DFT results

Task: estimate the HSE result for LaYbSe2S [Cmc21, #36] (+0.75% uniaxial strain parallel to [010]) (remark: 4f levels left out).
Answer: calculated VBM–CBM gap 1.31 eV

Task: estimate the GGA-PBEsol result for NaCrSe2 [P-3m1, #164].
Answer: calculated VBM–CBM gap 0.73 eV

Q: What does RPA@r²SCAN give for CsNaOsO4 [I-4, #82] (remark: doubtful: it includes the strain energy of another functional's geometry)?
A: The formation energy is -1.41 eV/atom.

Task: estimate the r²SCAN result for AlB4N5 [I-4, #82].
Answer: polycrystalline shear modulus in the Voigt-Reuss-Hill approximation 280.9 GPa, Young's modulus E in the Hill approximation 659.9 GPa, C11 669.5 GPa, C12 141.8 GPa and C13 195.7 GPa

Task: estimate the r²SCAN result for CaPd2SiP [I4mm, #107] (-1% uniaxial strain parallel to [100]).
Answer: unit-cell parameter c 9.954 Å, ρ 6.134 g/cc, nearest-neighbor distance averaged over all atoms 2.487 Å, shortest Si nearest-neighbour distance 2.232 Å, d_max from Si to its first coordination shell 2.445 Å and mean strain normal to the load axis 0.283 %

Task: estimate the r²SCAN result for SrZn2Sn2 [P21/m, #11].
Answer: volume 24.3 Å³ per atom

Task: estimate the r²SCAN result for rocksalt zinc oxide [Fm-3m, #225] (-1.5% uniaxial strain parallel to [001]).
Answer: volume 9.7 Å³ per atom
As measured, unstrained ZnO (P63mc) has a volume of 11.90 Å³/atom (293 K, diffraction).

Q: What does GGA-PBEsol give for WIr3Co2 [C2/m, #12] (-1.5% uniaxial strain parallel to [001])?
A: The DOS near E_F (about ±0.2 eV) is 1.145 states/eV per atom, the near-E_F spin polarization is -21.95 %, the largest on-site spin moment is 1.043 μ_B, the ΔE vs. the undeformed cell is 2.781 meV per atom and the uniaxial stress (tension positive) is -4.339 GPa.